First-principles data

Compound; Symmetry; Case; Theory; Remark; Result; expt.
Si2CGe; P63mc; -; HSE06; -; calculated electronic band gap 0.00 eV; -
rhombohedral indium monotelluride; R3m, No. 160; -; HSE06+D3(BJ); -; calculated smallest direct gap 0.979 eV; InTe (I4/mcm): band gap = 0.22 eV (polycrystal, optical absorption)
tetragonal ScAuAg; I4mm, No. 107; +1% [110] uniaxial strain; HSE12s; -; calculated electronic band gap 0.00 eV; -
orthorhombic vanadium(V) oxide; Pmmn, No. 59; -; optB88-vdW; -; mean atomic volume 12.7 Å³ per atom; volume = 12.91 Å³/atom (diffraction)
tetragonal BeZnSi2As4; I-4, No. 82; -; N12; -; mean atomic volume 19.6 Å³ per atom; -
Co6ZnGaSi4; P6/mmm; -; AM05; -; total magnetic moment per atom 0.06 μB per atom; -
tetragonal LaRu2SiAs; I4mm, No. 107; -; optB88-vdW; -; enthalpy of formation -0.77 eV atom⁻¹; -
orthorhombic Al2TaNbSe8; Immm, No. 71; -; PBEsol; -; mean atomic volume 22.6 Å³ per atom; -
trigonal SrOs2O6; P-31m, No. 162; -; r2SCAN; -; "D_calc 7.494 g/cm³; mean nearest-neighbour (NN) spacing 2.012 Å; unit-cell edge length a 5.308 Å; lattice constant c 5.122 Å; ⟨d⟩ from the Os site to its 6 NNs 1.946 Å"; -
MnCN2; P-6m2; -; PBEsol; -; "Voigt–Reuss–Hill shear modulus 32.15 GPa; Hill Young's modulus EH 87.08 GPa; elastic stiffness coefficient c11 127.7 GPa; elastic stiffness coefficient c12 47.71 GPa; elastic stiffness coefficient c13 75.64 GPa; elastic stiffness coefficient c33 353.3 GPa"; -
rhombohedral CaCu4P2; R-3m, No. 166; -0.5% biaxial strain parallel to (0001); PBEsol; -; "N(E) within ~0.2 eV of EF 0.217 states/eV per atom; E(ε) − E(0) 0.619 meV atom⁻¹; mean in-plane stress σ∥ (positive = tensile) -1.368 GPa"; -
NaNCO; Cmcm; -; PBEsol+SOC; -; calculated electronic band gap 4.60 eV; -
tetragonal V2Ni2GeSi; P4mm, No. 99; -; r2SCAN; -; ρλ figure of merit for c-axis transport 7.063 10⁻¹⁶ Ω m²; -
BaZnBO3F; P-6; -; PBEsol; without LO-TO splitting; maximum zone-center phonon frequency (no LO-TO splitting) 1240 cm^-1; -
D022 TiAl3; I4/mmm; -; LDA; -; mean atomic volume 15.1 Å³ per atom; -
rhombohedral RbKBaSrI6; R3, No. 146; -; SCAN+rVV10; -; "directionally averaged hole effective mass (harmonic mean) 1.011 m_e; K2BaSrI6–Rb2BaSrI6 mixing energy (R3 endmembers as reference) 1.810 meV atom⁻¹"; -
RhAl5; P4/mmm; -; rMS-RPBEl; -; mean atomic volume 15.7 Å³ per atom; -
triclinic LiS8; P-1, No. 2; at 1.5 gigapascals; HSE06+D3(BJ); -; minimum optical phonon frequency ω_min at the Γ point (imaginary modes negative) 36.10 cm^-1; -
CuBC4N4; P-43m; -; r2SCAN+D4; -; ε(0) 3.3; -
orthorhombic Mg2Au3Zn3; Amm2, No. 38; -; PET-MAD-S 1.6 (machine-learned potential); -; "Voigt–Reuss–Hill shear modulus 29.05 GPa; Hill Young's modulus EH 78.22 GPa; Hill-averaged Poisson ratio 0.346; isotropic aggregate VP 3.456 km s⁻¹; speed of sound (shear waves, polycrystal) 1.677 km s⁻¹; Debye temperature from elastic wave velocities 219.1 K"; -
monoclinic Y4Zr2C5N; Cm, No. 8; -; r2SCAN; -; mean atomic volume 14.9 Å³ per atom; -
cubic Fr2BaSrF6; Fm-3m, No. 225; -2% biaxial strain parallel to (111); HSE06; doubtful: the cell may not be fully relaxed; "calculated smallest direct gap 7.438 eV; E(ε) − E(0) 2.861 meV atom⁻¹; mean in-plane stress σ∥ (positive = tensile) -0.975 GPa"; -
trigonal Ru3CuAl2; P3m1, No. 156; in the unit cell of Ag3CuAl2; LDA (VWN); -; N(E) within ~0.2 eV of EF 0.970 states/eV per atom; -
tetragonal VFe4; I4/mmm, No. 139; -; PBEsol; doubtful; "elastic stiffness coefficient c13 150.9 GPa; elastic stiffness coefficient c33 318.8 GPa; elastic stiffness coefficient c44 108.6 GPa; largest local spin magnetic moment μ_spin 2.449 μ_B; Hill-averaged Poisson ratio 0.297; isotropic aggregate VP 6.519 km s⁻¹"; -
tetragonal ScRhAu2; P4/mmm, No. 123; +1.5% [110] uniaxial strain; AM05; -; mean atomic volume 16.2 Å³ per atom; -
trigonal Mo3TiC2Ge2; P3m1, No. 156; in the unit cell of Nb3TiC2Ge2; r2SCAN+SOC; doubtful; N(E) within ~0.2 eV of EF 0.435 states/eV per atom; -
trigonal B4N3As; P3m1, No. 156; +1.2% biaxial strain parallel to (0001); PBEsol; -; mean atomic volume 7.5 Å³ per atom; -
YAg3P; P4mm; -; PBEsol; -; "elastic stiffness coefficient c33 127.7 GPa; elastic stiffness coefficient c44 30.79 GPa; free-carrier plasma energy averaged over all directions 4.573 eV; ħω_p,ab 4.439 eV; Drude plasma energy ħω_p along the c axis 4.832 eV; direction-averaged ρλ 16.09 10⁻¹⁶ Ω m²"; -
orthorhombic InAlB2P4; Pmm2, No. 25; -; r2SCANh; -; calculated electronic band gap 1.16 eV; -
tetragonal TaMo7; P4/mmm, No. 123; -; EAM (force field); -; "Voigt–Reuss–Hill shear modulus 116.8 GPa; Hill Young's modulus EH 304.7 GPa; elastic stiffness coefficient c11 412.9 GPa; elastic stiffness coefficient c12 191.1 GPa; elastic stiffness coefficient c13 174.2 GPa; elastic stiffness coefficient c33 424.3 GPa"; -
orthorhombic SrCaPt2Ge6; Amm2, No. 38; -; r2SCAN; -; enthalpy of formation -0.62 eV atom⁻¹; -
tetragonal Ni2AuIn; P4/mmm, No. 123; -; LAK; -; mean atomic volume 15.3 Å³ per atom; -